Simulation summary

* MgCdZn₃S₅ (magnesium cadmium zinc sulfide) [R3m]: PBE electron effective mass 0.18 mₑ
* C [R3̄m], free-standing 2D crystal, 2L: r2SCAN+rVV10 WF 4.34 eV; vs lab value: C (graphene, P63/mmc): work function = 4.5 eV (monolayer, UPS)
* HfVO₄ (hafnium vanadium oxide) [I4̄m2]: AM05 (remark: doubtful) mean density of states in a window of roughly ±0.4 eV centred on E_F 0.443 states/eV per atom, spin polarization near the Fermi level 90.78 %
* BeCd₂Te₃ (beryllium cadmium telluride) [Imm2]: PET-OMAD-S (machine-learned potential) volume per atom 29.6 Å^3/atom
* L11 NiCu [R-3m], (11-20) surface, 3.7 Å film: PBEsol E_surf 2.38 J m⁻²
* K-Au compound K₂Au₃ [Immm], (100) facet, film thickness 9.7 Å: PET-MAD-S 1.6 (machine-learned potential) E_surf 0.40 J m⁻²
* 6H-CdI₂ [P3m1], free-standing 2D crystal, 2L: PBEsol+D3 conduction band minimum below the vacuum level 3.97 eV
* zinc-blende BP [F-43m], (110) surface, 11.2 Å film: PBE+D3(BJ) valence band maximum below the vacuum level 5.62 eV
* CaGe₂ (calcium germanide) [P6₃mc]: PBEsol computed electronic band gap 0.00 eV
* C14 HfAl2 [P63/mmc]: LAK mean density of states in a window of roughly ±0.4 eV centred on E_F 0.306 states/eV per atom
* Sn₂SeSO₈, free-standing 2D crystal: PBE0@PBE (remark: doubtful) conduction band minimum below the vacuum level 3.21 eV
* B2NP [P3m1], (11-20) surface, 7.2 Å film: HSE06@PBE computed minimum vertical band gap 1.998 eV
* Ta₂NbVO₁₀ (tantalum niobium vanadium oxide) [Pm]: PW91 computed maximum gap around the Fermi energy 1.414 eV, computed ε(lowest unoccupied) − ε(highest occupied) 1.414 eV
* 2H-MoSe2 [P63/mmc]: HSE06@PBE computed maximum gap around the Fermi energy 1.186 eV, computed ε(lowest unoccupied) − ε(highest occupied) 1.186 eV; vs lab value: band gap = 1.1 eV (2H, indirect, bulk)
* chalcopyrite GaAgSe₂, (110) facet, film thickness 6.3 Å: PBEsol valence band maximum below the vacuum level 5.76 eV
* Ni-Cu-Al compound NiCu₂Al [F4̄3m], neutral V_Cu (next to 4 Al and 4 Cu), 32-atom supercell: PBEsol mean density of states in a window of roughly ±0.4 eV centred on E_F 0.411 states/eV per atom